Computed values

SOGGA11 predicts that AuPdPt2Mg4 in R-3m has a density of states within about 0.2 eV of the Fermi energy of 0.334 states/eV per atom.
optB86b-vdW gives Ni7V in Fm-3m a density of states within about 0.2 eV of the Fermi energy of 1.334 states/eV per atom, a spin polarization near the Fermi level of -31.70 % and a maximum spin magnetic moment on a single atom of 0.456 Bohr magnetons.
DFT (PBEsol) predicts that gamma′-AlNi3 in Pm-3m (-1% biaxial strain in the (001) plane) has a density of states within about 0.2 eV of the Fermi energy of 0.903 states/eV per atom, an average band velocity magnitude at EF of 2.383 10⁵ m/s, a spin polarization near the Fermi level of -36.23 %, a maximum spin magnetic moment on a single atom of 0.248 Bohr magnetons, a strain energy per atom of 1.687 meV/atom and an average in-plane stress (tensile positive) of -2.468 GPa. When unstrained AlNi3 (cubic Cu3Au type (L1_2), Pm-3m) is measured, the ordered moment is 0.075 μB (for Ni, magnetisation).
DFT-LDA gives PbW3 in Pm-3n a density of states within about 0.2 eV of the Fermi energy of 0.543 states/eV per atom.